In₂AlP₂As (Imm2), on the lattice of In2GaP2As; PBE0@PBE; calculated VBM–CBM gap 2.4 eV
AlB₃N₄ (Imm2); HSE06@PBE; calculated VBM–CBM gap 4.6 eV
Cs2LiYCl6 (P4/mmm), P4/mmm order with 67% unlike pairs; DFT-PBEsol; calculated VBM–CBM gap 3.6 eV [observed: Cs2LiYCl6 (Fm-3m): band gap = 7.5 eV (estimate from optical spectroscopy)]
Sc₂AlN₃ (Immm); DFT-PBEsol; calculated VBM–CBM gap 0.4 eV
cubic CsPbBr3 (Pm-3m); HSE06@PBE; calculated VBM–CBM gap 1.9 eV
Mo7CrN8 (P3m1), +2.4% biaxial strain in the (0001) plane; DFT-PBEsol; calculated VBM–CBM gap 0.0 eV
ordered In₀.₈Ga₀.₂N (R-3m); DFT (LDA); calculated VBM–CBM gap 0.2 eV [observed: In0.8Ga0.2N (alloy, P63mc): band gap = 0.98 eV (film, 10 K, photoluminescence)]
HfAlC₂ (R-3m), -1% biaxial strain in the (0001) plane; LAK; calculated VBM–CBM gap 0.0 eV
RuCoNi₂Ge₄ (Pm), +3% biaxial strain in the (001) plane, other dimensions held; DFT-PBEsol; calculated VBM–CBM gap 0.0 eV
ordered WS₀.₇₅Te₁.₂₅ (P3m1); rVV10 (remark: doubtful: the gap is so narrow that the bands may be crossed or inverted); calculated VBM–CBM gap 0.1 eV
Ga3AlAs4 (Amm2), at 8 GPa; HSE03; calculated VBM–CBM gap 1.7 eV [observed: Ga0.75Al0.25As (alloy, F-43m): band gap = 1.81 eV (film, 300 K, direct, reflectivity)]
Hg₃SSeTe (P3m1), +1.6% biaxial strain in the (0001) plane; PBE0 (remark: doubtful: the k-mesh, or the interpolation on it, may be too coarse); calculated VBM–CBM gap 0.7 eV
lanthanum scandium oxide (LaScO₃) (P3m1); DFT (LDA); calculated VBM–CBM gap 3.6 eV [observed: LaScO3 (Pnma): band gap = 6.0 eV (onset of optical conductivity)]
InSbSeTe2 (Imm2), on the lattice of BiSbSeTe2; rev-vdW-DF2; calculated VBM–CBM gap 0.0 eV
rock-salt NaF (Fm-3m), at 3 GPa; DFT-HSE06; calculated VBM–CBM gap 9.0 eV [observed: NaF (NaCl structure, Fm-3m) at ambient pressure: band gap = 11.6 eV]
NbRu₂Ir (Fm-3m), on the lattice of NbRu2Al; PW91; calculated VBM–CBM gap 0.0 eV